At the r²SCAN+rVV10 level, LuOI (space group Amm2) shows a volume of 24 Å³/atom. As measured, LuOI (P4/nmm) has a volume of 22.80 Å³/atom (293 K, diffraction).